crystal & space group & method & bulk modulus [GPa] & observed \\
\hline
alpha-GeTe & R3m & rVV10 & 34 & bulk modulus = 49.9 GPa \\
B2 YMg & Pm-3m & vdW-DF-cx & 41 & bulk modulus = 42 GPa (Voigt average from measured stiffnesses) \\
α-Sn & Fd-3m & MS2 & 42 & bulk modulus = 43 GPa (diamond cubic (alpha)) \\
body-centered cubic sodium & - & vdW-DF-cx & 7 & bulk modulus = 6.8 GPa (300 K) \\
IrMoSe4 & P1 & r2SCAN+rVV10 & 48 & - \\
Hf2Fe7 & C2/m & r2SCAN meta-GGA & 150 & - \\
Ba3NiO4 & R-3 & r2SCAN+U & 77 & - \\
MgCu2 & Fd-3m & r2SCAN+D4 & 107 & bulk modulus = 88 GPa \\
Ni7SnP2 & I4/mmm & r2SCAN meta-GGA & 193 & - \\
rock-salt YSb & Fm-3m & vdW-DF3-opt2 & 64 & bulk modulus = 66 GPa (NaCl type) \\
lithium & Im-3m & vdW-DF3-opt2 & 14 & bulk modulus = 11.55 GPa (isothermal) \\
Zr2Fe7 & C2/m & r2SCAN meta-GGA & 141 & - \\
Y2CoFeO6 & C2/m & r2SCAN+U & 187 & - \\
body-centered cubic rubidium & - & PBE+D3 & 3 & bulk modulus = 2.6 GPa (cubic, 298 K) \\
LaAuSb2 & P4/nmm & PBEsol, Reuss's bound at 300 K, on the crystal relaxed again in that & 70 & - \\
YVO3 & P21/c & r2SCAN+U & 199 & - \\